DFT results

With PET-OMat-S (machine-learned potential), we obtain for tetragonal VZnAl2 in I-4m2 a C44 of 90.64 GPa, a polycrystalline Poisson's ratio ν (Hill average) of 0.220, an isotropic aggregate VP of 6.683 km s⁻¹, a transverse elastic wave velocity in the polycrystal of 4.003 km s⁻¹ and a Debye temperature from elastic wave velocities of 540.0 K.
Calculations on tetragonal ordered Mn2FeGe0.5Si0.5 in P-4m2 with PET-OMat-S (machine-learned potential) yield a C44 of 146.1 GPa, a polycrystalline Poisson's ratio ν (Hill average) of 0.270, an isotropic aggregate VP of 6.923 km s⁻¹, a transverse elastic wave velocity in the polycrystal of 3.884 km s⁻¹ and a Debye temperature from elastic wave velocities of 573.5 K.
Calculations on tetragonal LiZn2GaS4 in I-42m with MACE-MPA-0 (machine-learned potential) yield a C44 of 41.54 GPa, a polycrystalline Poisson's ratio ν (Hill average) of 0.297, an isotropic aggregate VP of 5.303 km s⁻¹, a transverse elastic wave velocity in the polycrystal of 2.852 km s⁻¹ and a Debye temperature from elastic wave velocities of 347.4 K.
With PBEsol, we obtain for Te in P3121 (at 1 GPa) a C44 of 52.34 GPa, a polycrystalline Poisson's ratio ν (Hill average) of 0.248, an isotropic aggregate VP of 3.421 km s⁻¹, a transverse elastic wave velocity in the polycrystal of 1.980 km s⁻¹ and a Debye temperature from elastic wave velocities of 207.9 K. Experiment gives Te (P3121) at ambient pressure a C44 of 32.7 GPa (single crystal), a longitudinal speed of sound of 2610 m/s and a Debye temperature of 152 K (calorimetric, limit T to 0 K). Experiment gives Te (P3221) at ambient pressure a transverse speed of sound of 1.41 km/s (polycrystal, 98% dense, ultrasonic pulse-echo). Experiment gives Te (hexagonal, P3121) at ambient pressure a Poisson's ratio of 0.33.
Calculations on tetragonal YRh2NiB in P4/mmm with PET-OMat-S (machine-learned potential) yield a C44 of 55.41 GPa, a polycrystalline Poisson's ratio ν (Hill average) of 0.305, an isotropic aggregate VP of 5.614 km s⁻¹, a transverse elastic wave velocity in the polycrystal of 2.972 km s⁻¹ and a Debye temperature from elastic wave velocities of 408.9 K.
Calculations on trigonal InSbTeO6 in P312 with LDA (remark: doubtful: it relaxed to a cell whose proportions differ from the given one's by over 8%) yield a C44 of 16.38 GPa, a polycrystalline Poisson's ratio ν (Hill average) of 0.317, an isotropic aggregate VP of 4.169 km s⁻¹, a transverse elastic wave velocity in the polycrystal of 2.156 km s⁻¹ and a Debye temperature from elastic wave velocities of 289.4 K.
Calculations on trigonal ordered In0.75Ga0.25Sb0.5As0.5 in P3m1 with PBEsol yield a C44 of 18.94 GPa, a polycrystalline Poisson's ratio ν (Hill average) of 0.302, a calculated Vickers hardness (empirical relation) of 3.359 GPa, an isotropic aggregate VP of 3.746 km s⁻¹, a transverse elastic wave velocity in the polycrystal of 1.994 km s⁻¹ and a Debye temperature from elastic wave velocities of 213.5 K.
Calculations on trigonal BaTiTa2O8 in P-3m1 with PET-OMAD-S (machine-learned potential) yield a C44 of 20.38 GPa, a polycrystalline Poisson's ratio ν (Hill average) of 0.330, an isotropic aggregate VP of 4.318 km s⁻¹, a transverse elastic wave velocity in the polycrystal of 2.173 km s⁻¹ and a Debye temperature from elastic wave velocities of 283.1 K.